zabuyelite (Li2CO3) (C2/c); vdW-DF3-opt2; lattice constant a 8.372 Å; lattice constant b 4.989 Å; lattice constant c 6.119 Å; cell angle β 114.83 degrees [measured: a = 8.345, b = 4.975, c = 6.16 Å (4 K, neutron powder diffraction, on the paper's own axes)]